DFT results

crystal; symmetry; case; functional; remark; result; measured
AgBr; F-43m; +1% biaxial strain in the (001) plane; HSE06@PBE; -; calculated band gap 2.39 eV; unstrained AgBr (Fm-3m): band gap = 2.5 eV (powder, UV-vis diffuse reflectance)
hexagonal Cu4MgSn; P-6m2; at 10 GPa; GGA-PBEsol; -; volume 13.2 Å³/atom; -
LaYHf2O7; Imma; +1% biaxial strain in the (100) plane, other dimensions held; GGA-PBEsol; -; m_e* 0.64 m_e; -
2H epsilon-gallium selenide; -; -; PBE+D3(BJ); -; hole effective mass m_h* harmonically averaged over directions 0.202 m_e; hole mass = 1.1 m_e (epsilon (AB stacking), in the basal plane, 85 K, ARPES)
Rb2SnCl6; Fm-3m; at 1 GPa; CHGNet 0.3.0 (machine-learned potential); -; volume 29.4 Å³/atom; Rb2SnCl6 (Fm-3m) at ambient pressure: volume = 28.94 Å³/atom (diffraction)
hexagonal aluminum nitride (AlN); P6_3/mmc; -; HSE06@PBE; -; calculated band gap 6.21 eV; AlN (P63mc): band gap = 6.02 eV (298 K, direct)
monoclinic Si11C; Cm; +1.5% shear strain between [010] and [001]; GFN1-xTB (tight binding); -; calculated band gap 0.00 eV; -
hexagonal LaFe3Si2; P6/mmm; -; PET-OMat-S (machine-learned potential); not the ground state; lowest zone-center optical phonon frequency (negative if imaginary) 88.52 1/cm; -
AuAsO2; R-3m; -; GGA-PBEsol; doubtful: the gap is so narrow that the bands may be inverted; hole effective mass m_h* harmonically averaged over directions 1.387 m_e; -
monoclinic Li3Mn2FeO6; C2/m; -; PBE+U; -; largest local magnetic moment (spin contribution) 4.250 Bohr magnetons; -
orthorhombic tantalum pentoxide (Ta2O5); Pmmn; -; GGA-PBEsol; -; hole effective mass m_h* harmonically averaged over directions 2.181 m_e; -
rhombohedral Sc2InAlN4; R3m; -; GGA-PBE; -; m_e* 0.44 m_e; -
monoclinic Hf2ZrSiO8; Cm; -; LDA; -; volume 11.8 Å³/atom; -
monoclinic FeZnB8; C2/m; -; PET-OMat-S (machine-learned potential); -; "VRH shear modulus G 105.7 GPa; isotropic Young's modulus in the Voigt–Reuss–Hill (VRH) scheme 266.1 GPa; VRH Poisson's ratio 0.258; aggregate compressional wave velocity V_P 8.758 km/s; polycrystalline shear wave velocity 5.000 km/s; elastic-constant Debye temperature T_D 821.8 K"; -
austenite (iron); -; -; GGA-PBE; not the ground state; B_0 214 GPa; bulk modulus = 127 GPa (fcc, zero-pressure value from linear pressure fit, synchrotron X-ray diffraction)
PbSi3C3Sn; P3m1; +1.6% biaxial strain in the (0001) plane; r2SCAN+rVV10; -; out-of-plane strain normal to (0001) -0.199 %; -